HISS predicts that the (11-20) surface plane of rhombohedral YAgOSe [R-3m] (film thickness 3.9 Å) has a calculated E_g^dir of 2.736 eV. DFT-PBEsol predicts that the (110) surface plane of tetragonal FrInO2 [I-42d] (film thickness 15.7 Å) has a calculated E_g^dir of 1.269 eV. DFT-HSE06 gives the (100) surface plane of monoclinic BaSrPtO3 [C2/m] (film thickness 12.9 Å) a calculated E_g^dir of 2.079 eV. DFT-HSE06 predicts that the (11-20) surface plane of rhombohedral CaZnSbH [R-3m] (film thickness 8.6 Å) has a calculated E_g^dir of 1.890 eV. HISS gives the (11-20) surface of La2AsSb [P63/mmc] (8.8 Å film) a calculated E_g^dir of 0.753 eV. DFT-HSE06 gives the (10-11) surface plane of rhombohedral SrTiO3 (strontium titanate) [R-3] (film thickness 17.8 Å) a calculated E_g^dir of 4.608 eV. As measured, bulk SrTiO3 (cubic perovskite, Pm-3m) has a smallest direct gap of 3.77 eV (single crystal, 300 K, spectroscopic ellipsometry). HSEsol gives the (111) surface plane of vacancy-ordered double perovskite cesium zirconium chloride (film thickness 12.0 Å) a calculated E_g^dir of 5.107 eV. In experiments on Cs2ZrCl6 (Fm-3m), the optical gap is 4.77 eV (nanostructure, UV-visible absorption onset). HSE12s predicts that the (110) surface plane of triclinic Lu4Hf3O12 [P-1] (film thickness 7.8 Å) has a calculated E_g^dir of 5.417 eV. DFT-r2SCAN gives the (110) surface of CsBaIrH6 [F-43m] (11.7 Å film) a calculated E_g^dir of 2.995 eV. DFT-HSE06 predicts that the (001) surface plane of monoclinic CsAuTe2Se [C2/c] (film thickness 11.4 Å) has a calculated E_g^dir of 1.687 eV. r2SCAN+D3(BJ)-ATM gives a sheet of InSbSe3 [P3m1] (3 layers) a calculated E_g^dir of 0.519 eV. As measured, bulk InSbSe3 (Pnma) has a band gap of 0.92 eV (optical measurement). DFT-HSE06 predicts that the (100) surface of CdZn4Te5 [I-4] (19.4 Å film) has a calculated E_g^dir of 1.909 eV.